Calculated properties

Au2S2SiTe (Fmmm); r2SCAN+rVV10; D_calc 5.43 g/cm^3; energy above the lowest-energy combination of other phases 243 meV atom⁻¹; E_coh 3.68 eV atom⁻¹
barium cobalt oxide Ba2CoO4 (I4/mmm); DFT-r2SCAN; net magnetization 0.00 μB/atom
yttrium tin carbide Y10Sn4C3 (I4/mmm); DFT-r2SCAN; bulk modulus B0 79 GPa
B8BiO24Sb7Sr24 (P-3m1); DD-r2SCANH with spin-orbit coupling; calculated band-gap energy 3.18 eV
Ag2HgO2 (P43212); DFT-r2SCAN; V/N 16.2 Å3/atom; vs experimental value: volume = 16.05 Å³/atom (diffraction)
Ti4TaIr intermetallic (C2/m), (10-1) facet; DFT-r2SCAN; specific surface energy 2.08 J m⁻²
calcium copper sulfide CaCu3S3 (R-3), neutral vacancy on the Cu sublattice (V_Cu), in the copper-rich limit; DFT-r2SCAN; E_form 0.93 eV
Fe2Ni3 intermetallic (C2/m), (11-2) facet; PET-MAD; non-dissociative H2 adsorption energy for structures optimised and evaluated with a machine-learning interatomic potential -0.96 eV
CoS16Se15Y16 (P1); DFT-r2SCAN; V/N 24.0 Å3/atom
CaAg5In intermetallic (Pnma), (110) facet; DFT-r2SCAN; work function Φ 3.86 eV
VSbO5 (P212121); r2SCAN+U; calculated minimum vertical gap between the valence and conduction bands 2.94 eV
C40 Ge2Ta, compare: mixture; DFT-PBEsol; volume calculated with the PBEsol functional 15.81 Å3/atom; PBEsol formation enthalpy ΔHf at 0 K -0.322 eV atom⁻¹; vs experimental value: volume = 15.79 Å³/atom (diffraction)
fcc Co; DFT-r2SCAN; V/N 10.8 Å3/atom; vs experimental value: volume = 11.13 Å³/atom (291 K, diffraction)
Na16Pt7GeH16F64 (C2/m); DFT-HSE06; calculated band-gap energy 4.77 eV
Pt5InGe (P4/mmm); DFT-r2SCAN; net magnetization 0.00 μB/atom
chalcopyrite CuInSe2 (I-42d); DFT-HSE06; calculated band-gap energy 0.83 eV; vs experimental value: band gap = 1.0 eV (chalcopyrite, direct)